formula  symmetry  system  method  result  lab value
rhombohedral TiSiC<sub>2</sub>  R3m  +1% biaxial strain in the (0001) plane  HISS  calculated minimum direct band gap 2.301 eV; elastic strain energy 3.256 meV per atom; half-trace of the in-plane stress tensor (compression negative) 4.465 GPa  -
rhombohedral Al<sub>4</sub>In<sub>3</sub>P<sub>7</sub>  R3m  -  mBEEF  calculated minimum direct band gap 2.354 eV  -
delafossite AgAlO2  R-3m  +0.8% biaxial strain in the (10-10) plane  r2SCAN+D4  calculated minimum direct band gap 3.371 eV  -
orthorhombic SnPb<sub>3</sub>S<sub>4</sub>  Amm2  +1.6% biaxial strain in the (001) plane  r2SCAN-L  calculated minimum direct band gap 1.270 eV  -
rhombohedral Sn<sub>2</sub>O<sub>3</sub>  R-3  -1.2% biaxial strain in the (0001) plane  HSE06  calculated minimum direct band gap 3.500 eV  -
In2Al3P5  I-4m2  at 3 GPa  HSE06  calculated minimum direct band gap 2.055 eV  -
monoclinic Pt<sub>2</sub>HfS<sub>6</sub>  C2/m  -  HSE06  calculated minimum direct band gap 2.159 eV  -
B3As2Sb  P3m1  -2.25% biaxial strain in the (10-10) plane  TASK  calculated minimum direct band gap 1.677 eV  -
CaGeIn4O8  R3m  -  LDA  calculated minimum direct band gap 1.675 eV  -
rhombohedral In<sub>2</sub>Zn<sub>2</sub>CdO<sub>6</sub>  R3m  +3% biaxial strain in the (11-20) plane, other dimensions held  r2SCAN  calculated minimum direct band gap 0.752 eV  -
trigonal Al<sub>2</sub>InP<sub>3</sub>  P3m1  at 2 GPa  PBEsol  calculated minimum direct band gap 1.984 eV  -
monoclinic MgCd<sub>2</sub>SeTe<sub>2</sub>  Cm  -  HSE06  calculated minimum direct band gap 1.914 eV  -
triclinic PCl<sub>3</sub>  P-1  -  evGW0@r2SCAN  calculated minimum direct band gap 6.545 eV  -
galena (PbS)  -  +1% uniaxial strain along [110]  HSE06  calculated minimum direct band gap 0.869 eV; elastic strain energy 0.552 meV per atom; axial stress under uniaxial loading (tensile positive) 0.670 GPa  unstrained PbS (rocksalt, Fm-3m): smallest direct gap 0.41 eV (300 K)
TiO2  Pna21  +2% uniaxial strain along [010], other dimensions held  HSE06  calculated minimum direct band gap 4.848 eV  unstrained TiO2 (anatase, I41/amd): smallest direct gap 3.5 eV
AlN  P42/mnm  -  LDA  calculated minimum direct band gap 4.157 eV  AlN (F-43m): smallest direct gap 5.93 eV (film, spectroscopic ellipsometry)